First-principles data

## C2 Cu1 Na1 in P4/mmm
r2SCAN+D4 results
remark: without LO-TO splitting
top optical phonon: 2004 cm⁻¹

## Na2LiSb in F-43m
HSE06 results
remark: without LO-TO splitting
top optical phonon: 252 cm⁻¹

## Ag1 Mg1 Se4 Zn2 in I-42m
HSE06 results
remark: without LO-TO splitting
top optical phonon: 277 cm⁻¹

## ordered Ga0.5Al0.5P in R-3m, +3% biaxial strain in the (0001) plane
PET-OMAD-S (machine-learned potential) results
remark: without LO-TO splitting
top optical phonon: 439 cm⁻¹

## O1 V1 in P4/nmm
MACE-MPA-0 (machine-learned potential) results
remark: doubtful: it relaxed to a cell whose proportions differ from the given one's by over 8%; without LO-TO splitting
top optical phonon: 295 cm⁻¹

## Ba1 La1 Si2 Zn2 in P-3m1
r2SCAN results
remark: without LO-TO splitting
top optical phonon: 300 cm⁻¹

## lonsdaleite-type Sn, -1% biaxial strain in the (0001) plane
GFN1-xTB (tight binding) results
remark: without LO-TO splitting
top optical phonon: 227 cm⁻¹
experimental value: unstrained Sn (beta-Sn, body-centred tetragonal, I41/amd): highest zone-centre phonon 125.1 cm⁻¹ (300 K, Raman scattering)

## Be2 Cd2 S3 Se1 in R3m
PET-OMat-S+D3(BJ) (machine-learned potential) results
remark: without LO-TO splitting
top optical phonon: 623 cm⁻¹

## Au1 H5 Na2 in I4mm
PBEsol results
remark: without LO-TO splitting
top optical phonon: 2012 cm⁻¹

## Au3 S1 Se3 Ta1 in R3m
PBEsol results
remark: without LO-TO splitting
top optical phonon: 362 cm⁻¹

## Mg1 Pt2 Ta1 in Pmm2
EAM (force field) results
remark: doubtful; without LO-TO splitting
top optical phonon: 350 cm⁻¹

## Sb3 Sc4 Se1 in Cmmm
PBEsol results
remark: without LO-TO splitting
top optical phonon: 251 cm⁻¹

## hexagonal TiB2, -2.25% uniaxial strain along [11-20]
CHGNet 0.3.0 (machine-learned potential) results
remark: without LO-TO splitting
top optical phonon: 754 cm⁻¹

## Bi1 In3 S2 Te4 in R3m
rVV10 results
remark: without LO-TO splitting
top optical phonon: 206 cm⁻¹

## As1 Br3 Sr3 in Pm-3m
LDA results
remark: without LO-TO splitting
top optical phonon: 160 cm⁻¹

## Au4 Hf1 Mn1 in C2/m
PET-OMat-S (machine-learned potential) results
remark: without LO-TO splitting
top optical phonon: 178 cm⁻¹